Simulation summary

Q: What does PBEsol give for AuLaSSe (Amm2) (at 1 GPa)?
A: The volume is 22.3 Å³/atom.

Task: estimate the PBE result for erniggliite (Tl2As2SnS6) (-2.4% biaxial strain parallel to (0001)).
Answer: effective mass of electrons 0.46 m₀

Q: What does PBE+D3(BJ) give for TiMoS2Se2 (P3m1, no. 156) (in the unit cell of WMoS2Se2)?
A: The average distance from each atom to its closest neighbor is 2.435 Å and the Ti-site bond length averaged over the 6 nearest neighbours is 2.456 Å.

Task: estimate the PET-OMat-S (machine-learned potential) result for AuCuSn2 (P-6m2, no. 187).
Answer: volume 21.6 Å³/atom

Q: What does r2SCAN give for cadmium metastannate (CdSnO3) (C2/m, no. 12) (-2% biaxial strain parallel to (001)) (remark: doubtful)?
A: The hole effective mass m_h* harmonically averaged over directions is 4.857 m₀ and the energy difference ΔE with respect to the unstrained lattice is 5.829 meV/atom.

Q: What does rev-vdW-DF2 give for LaIrP (I41md, no. 109)?
A: The volume is 20.8 Å³/atom.

Q: What does PBEsol give for Cu3Sn (P63/mmc, no. 194)?
A: The bulk elastic modulus is 130 GPa.
When Cu3Sn (Pmmn) is measured, the bulk modulus is 113.8 GPa (ultrasonic pulse-echo).

Q: What does PBE give for W3Ru (P2/m)?
A: The calculated band gap is 0.00 eV.

Task: estimate the SCAN result for Ti2CSn MAX phase.
Answer: calculated band gap 0.00 eV

Task: estimate the SevenNet-l3i5 (machine-learned potential) result for hafnium germanate (HfGeO4) (Cmmm, no. 65) (+3% biaxial strain parallel to (001)).
Answer: volume 11.7 Å³/atom
Measurements on unstrained HfGeO4 (I41/a) find a volume of 10.34 Å³/atom (diffraction).

Q: What does PBE+D3(BJ) give for CuAgAl2Se4 (I-4, no. 82) (-1% biaxial strain parallel to (001))?
A: The calculated min. direct gap is 0.982 eV.

Task: estimate the PET-OMat-S (machine-learned potential) result for Fe4C (Pm-3m) (on the lattice of Fe4N).
Answer: isotropic aggregate V_P 5.685 km/s, polycrystalline transverse sound velocity 2.393 km/s and θ_D^el 364.3 K